Computed values

C6NH6Br3 [P21/m, No. 11], -1% biaxial strain in the (001) plane by rev-vdW-DF2 (remark: doubtful) -> me* 2.17 m_e
MnMoP2 [P63/mmc, No. 194] by PBEsol -> D_calc 6.756 g/cm³, mean distance to the closest neighbouring atom 2.329 Å, unit-cell edge length a 3.204 Å, c-axis length 11.77 Å, ⟨dNN⟩ (Mo site, 6-fold coordination) 2.438 Å
Cs2IrF6 [P-3m1] by PBEsol -> volume per atom 19 Å³ per atom; vs measured: volume = 18.78 Å³/atom (296 K, diffraction)
wolframite-type InVO4 [P2/c], +2% biaxial strain in the (100) plane by PBE0 -> calculated bandgap energy 3.6 eV
C2H18CdN2O12S2 [P-1], at 1 GPa by r2SCAN+D3(BJ) -> me* 0.83 m_e
sulvanite Cu3NbS4 [P-43m] by GW (G0W0@HSE06) -> calculated lowest direct bandgap 3.302 eV
Pb3MoO6 [C2/m, No. 12] by r2SCAN -> volume per atom 15 Å³ per atom
HgSc2Zr [P4/mmm, No. 123] by r2SCAN -> formation enthalpy -0.3 eV atom⁻¹
TiNb2Si2C5 [P3m1, No. 156], on the lattice of ZrNb2Si2C5 by LDA -> density of states within about 0.2 eV of the Fermi energy 0.411 states/eV per atom
Cd3Be5Se4Te4 [R3m, No. 160] by HSE06 -> calculated bandgap energy 1.1 eV
Sc4PdCu2Ga [R-3m, No. 166], +0.5% biaxial strain in the (11-20) plane by r2SCAN -> c-axis length 22.92 Å, D_calc 5.623 g/cm³, mean distance to the closest neighbouring atom 2.822 Å, shortest Cu nearest-neighbour distance 2.809 Å, longest Cu–neighbour distance in the first coordination sphere 3.334 Å, (11-20) out-of-plane strain -0.412 %
MgLi2SiS4 [C2, No. 5] by HSE03 (remark: doubtful: it includes the strain energy of another functional's geometry) -> total energy with respect to the I-42m-ordered phase -11.45 meV per atom
C5H4N2O2 [P21/m, No. 11] by r2SCAN+D3(BJ) (remark: without LO-TO splitting) -> top zone-centre optical mode 3244 cm⁻¹
SrHgGeSe4 [Ama2, No. 40] by r2SCAN -> hole effective mass (harmonic mean over directions) 0.625 m_e
BaSrCu2S2F2 [P4mm, No. 99] by LDA -> bulk modulus B0 89 GPa
WNbSeTe3 [P3m1], +2.25% shear strain between [1-100] and [11-20] by HSE06 -> calculated bandgap energy 0.0 eV
TiMoMn4 [F-43m], -1.6% biaxial strain in the (001) plane by MACE-MPA-0 (machine-learned potential) -> volume per atom 12 Å³ per atom
Hg4SiGe3 [R3m, No. 160] by PET-OMat-S (machine-learned potential) -> volume per atom 28 Å³ per atom
USbBi [P4/nmm, No. 129], +3.6% biaxial strain in the (001) plane, other dimensions held by r2SCAN -> density of states within about 0.4 eV of the Fermi energy 1.347 states/eV per atom, largest on-site spin moment 2.567 μ_B, strain energy 31.44 meV per atom, average in-plane stress (σxx + σyy)/2 (tensile > 0) 4.167 GPa
Al3N2As [Cmc21, No. 36], +2.25% biaxial strain in the (001) plane by TM -> hole effective mass (harmonic mean over directions) 1.040 m_e, strain energy 12.30 meV per atom, average in-plane stress (σxx + σyy)/2 (tensile > 0) 6.430 GPa
Sr3SnGe5P6 [Cm, No. 8], on the lattice of Ca3SnGe5P6 by r2SCAN -> mean distance to the closest neighbouring atom 2.588 Å, ⟨dNN⟩ (Sr site, 6-fold coordination) 2.994 Å
CuAl2O4 [Fd-3m, No. 227] by r2SCAN -> density of states within about 0.4 eV of the Fermi energy 0.424 states/eV per atom, spin polarization near the Fermi level -96.63 %, largest on-site spin moment 0.666 μ_B
BaCu2Ga2 [P4/nmm] by HSE12 -> density of states within about 0.2 eV of the Fermi energy 0.331 states/eV per atom
Mg5SSeTe3 [R3m, No. 160], +2.4% uniaxial strain along [1-100], other dimensions held by HSE06 -> mean distance to the closest neighbouring atom 2.637 Å, shortest S nearest-neighbour distance 2.450 Å, longest S–neighbour distance in the first coordination sphere 2.653 Å